First-principles data

HSE06 predicts that silver potassium carbonate (Ibca) has a calculated min. direct gap of 3.81 eV and a calculated E_g (with SOC) of 3.79 eV.
As measured, Ba5Nb4O15 (P-3m1) has a smallest direct gap of 3.9 eV (powder, diffuse reflectance). r2SCAN predicts that hexagonal perovskite Ba5Nb4O15 (NM calculation) has a calculated min. direct gap of 3.23 eV.
HSE06 gives BaYCuTe3 (Cmcm) a calculated min. direct gap of 1.50 eV and a calculated E_g (with SOC) of 0.90 eV.
HSE06 gives Cs4CaBr6 (R-3c) a calculated min. direct gap of 5.55 eV.